Calculated properties

According to DFT (r2SCAN), monoclinic La8Bi7O32As (No. 3) has a calculated Eg of 1.53 eV.

In the lab, GdFeO3 (Pnma) shows a band gap of 2.18 eV (powder, UV-vis diffuse reflectance). At the DFT (r2SCAN) level, GdFeO3 (Pnma) shows a calculated Eg of 1.67 eV.

At the hybrid DFT (HSE06) level, rhombohedral ordered Cd0.8Zn0.2Se (No. 160) shows a calculated Eg of 1.57 eV.

According to hybrid DFT (HSE06), ZnGe2I6 (Fdd2) has a calculated Eg of 2.86 eV.